Computed values

According to r²SCAN, cubic TiMnFeBe (space group F-43m, No. 216) has a bulk modulus B0 of 153 GPa.

According to r²SCAN+rVV10, Ba3PdSi5 (space group P-62m) has a bulk modulus B0 of 64 GPa.

According to r²SCAN+U, orthorhombic lanthanum titanium trioxide (space group Pnma, No. 62) has a bulk modulus B0 of 168 GPa.

According to r²SCAN, orthorhombic HfWRe2N6 (space group C222_1, No. 20) has a bulk modulus B0 of 254 GPa.

According to r²SCAN, orthorhombic HfTiAl5Si (space group Pmm2, No. 25) has a bulk modulus B0 of 120 GPa.

According to r²SCAN, kesterite-type copper zinc germanium sulfide has a bulk modulus B0 of 83 GPa.

At the r²SCAN+rVV10 level, tetragonal ZrNb2WO4(AsO4)4 (space group P4, No. 75) shows a bulk modulus B0 of 69 GPa.

At the r²SCAN level, monoclinic La2(SeO3)2(SeO4) (space group C2/c, No. 15) shows a bulk modulus B0 of 58 GPa.

According to r²SCAN, orthorhombic ordered MgAs0.5P0.5 (space group P2_12_12_1, No. 19) has a bulk modulus B0 of 58 GPa.

At the r²SCAN level, Au3Sn2Si3P6 (space group I-43m) shows a bulk modulus B0 of 92 GPa.

According to r²SCAN, orthorhombic GdMnCu4 (space group Cmmm, No. 65) has a bulk modulus B0 of 107 GPa.

According to r²SCAN, rhombohedral WTe7O24 (space group R-3, No. 148) has a bulk modulus B0 of 106 GPa.

According to r²SCAN+rVV10, SnGeBr8 (space group F-43m) has a bulk modulus B0 of 6 GPa.

At the r²SCAN level, trigonal Ni2Be2P (space group P3m1, No. 156) shows a bulk modulus B0 of 176 GPa.

At the r²SCAN+rVV10 level, triclinic Tl5VO5 (space group P1, No. 1) shows a bulk modulus B0 of 27 GPa.

Experiment gives Zr0.5Ti0.5 (alloy, P63/mmc) a bulk modulus of 93.4 GPa (298 K, ultrasonic sound velocities). At the r²SCAN level, hexagonal ordered Zr0.5Ti0.5 (space group P-6m2, No. 187) shows a bulk modulus B0 of 93 GPa.

According to r²SCAN, Zr5NbN5H2 (space group R3m) has a bulk modulus B0 of 240 GPa.

According to r²SCAN+U, monoclinic SrYMgFeO6 (space group Pc, No. 7) has a bulk modulus B0 of 150 GPa.

According to r²SCAN+rVV10, monoclinic TiWO4 (space group C2/m, No. 12) has a bulk modulus B0 of 241 GPa.

At the r²SCAN level, hexagonal YCuSn (space group P6_3mc, No. 186) shows a bulk modulus B0 of 84 GPa.

According to r²SCAN, monoclinic Sr3IrO6 (space group P2_1/c, No. 14) has a bulk modulus B0 of 115 GPa.

According to r²SCAN+rVV10, rhombohedral Cd3In (space group R-3m, No. 166) has a bulk modulus B0 of 54 GPa.

At the r²SCAN+rVV10 level, orthorhombic Sm3Ni6Sb5 (space group Pmmn, No. 59) shows a bulk modulus B0 of 108 GPa.

At the r²SCAN+rVV10 level, monoclinic Hg2Mo2As3PSe4 (space group Pm, No. 6) shows a bulk modulus B0 of 38 GPa.